## WAsBr (P-6m2)
MACE-MPA-0 (machine-learned potential) results
remark: doubtful: it includes the strain energy of another functional's geometry
formation enthalpy: 0.16 eV/atom

## cubic Sr<sub>2</sub>ZnMoO<sub>6</sub>, P = 4.5 GPa
PBEsol+U results
calculated minimum direct band gap: 2.340 eV

## 4H-SiC
PBEsol results
cell volume per atom: 10.4 Å³ per atom
lab value: SiC (24-layer polytype, R3m): volume 10.37 Å³/atom (diffraction)

## NiCo<sub>2</sub>As<sub>2</sub>Cl<sub>2</sub> (Cm), [010], [001] shear strain component = +2.25%
PBEsol results
density of states within about 0.4 eV of the Fermi energy: 0.527 states/eV per atom
E(ε) − E(0): 0.906 meV/atom
shear stress σ<sub>s</sub>: 0.821 GPa

## PbCd2S3 (Cc), -1.2% uniaxial strain along [010]
PBEsol results
cell volume per atom: 27.2 Å³ per atom

## 3R-WSe2 (R3m), at 3 GPa
LDA results
calculated minimum direct band gap: 1.809 eV
lab value: WSe2 (2H, P63/mmc) at ambient pressure: smallest direct gap 1.73 eV

## CaHgSnSe<sub>3</sub> (P-6)
LDA results
calculated band gap: 0.29 eV

## Ni<sub>2</sub>AuCuSn<sub>4</sub> (P2/m)
PBEsol results
cell volume per atom: 18.4 Å³ per atom

## SiSn (I-4m2)
PBE results
cell parameter a: 5.385 angstrom
c-axis length: 3.024 angstrom
ρ: 5.559 g/cc
mean NN distance: 2.797 angstrom

## CoPd2NiGe4 (Pm), +0.75% uniaxial strain along [001]
SevenNet-0 (machine-learned potential) results
remark: doubtful: it relaxed to a cell whose proportions differ from the given one's by over 8%
cell volume per atom: 15.0 Å³ per atom

## Cu<sub>2</sub>CdSnO<sub>4</sub> (P-3m1)
PW91 results
magnetic moment per atom: 0.00 μ_B/atom

## FeCoO<sub>4</sub>, 2D sheet, +2% in-plane biaxial strain
PBEsol results
remark: doubtful
shortest O–neighbor distance in the first coordination shell: 1.854 angstrom